First-principles data

formula & symmetry & case & experiment & functional & θD^el [K] \\
\hline
NiPd2CoGe4 & No. 6 & - & - & DFT-LDA & 363.7 \\
Al2GaAs3 & No. 119 & - & - & GFN1-xTB (tight binding) & 303.3 \\
BAlNP & No. 26 & - & - & GGA-PBE & 808.5 \\
Ga2Zn3O6 & No. 160 & - & - & GGA-PBE & 426.2 \\
γ-Ni & - & - & Debye temperature = 440 K (calorimetric, fit at T near theta/2) & GGA-PBEsol & 515.0 \\
AlCo2Mo & No. 123 & - & - & GGA-PBE & 571.5 \\
Ga7P6As & No. 8 & - & - & PET-MAD-S 1.6 (machine-learned potential) & 401.7 \\
InCu2ScO4 & No. 12 & - & - & DFT-LDA & 380.6 \\
ZnHg2Te3 & No. 5 & - & - & GGA-PBE & 125.5 \\
HfZrGe2O8 & I-4m2 & - & - & GGA-PBE & 535.1 \\
SnSi4Ge5 & No. 119 & - & - & GGA-PBE & 391.1 \\
NaCsI2 & No. 164 & - & - & GGA-PBE & 107.6 \\
β-Co & - & - & Debye temperature = 410 K (cubic) & GGA-PBEsol & 544.0 \\
Si2SnGe & No. 115 & - & - & r²SCAN & 393.9 \\
IrOTe & No. 156 & - & - & GGA-PBE & 123.4 \\
Nb2SiC & No. 123 & - & - & GGA-PBE & 558.7 \\
Si7Ge4Sn3 & No. 8 & - & - & PET-OMat-S (machine-learned potential) & 361.7 \\
Mg6S5Te & No. 156 & - & - & GGA-PBEsol & 294.4 \\
AlGaSb2 & No. 115 & - & - & GGA-PBEsol & 267.6 \\
InBSb2 & No. 115 & - & - & DFT-LDA & 259.1 \\
Sb & No. 229 & - & Sb (rhombohedral, R-3m): Debye temperature = 211 K & vdW-DF & 149.8 \\
NbN & No. 186 & - & NbN (hexagonal epsilon-NbN, P63/mmc): Debye temperature = 738 K (ceramic, 300 K, from elastic constants, ultrasonic interferometry) & SevenNet-0 (machine-learned potential) & 349.4 \\
Rh & No. 225 & - & Debye temperature = 500 K (calorimetric, low-temperature heat capacity) & DFT-LDA & 528.1 \\
TiNbN2 & No. 123 & on the lattice of HfTiN2 & - & r²SCAN & 722.6 \\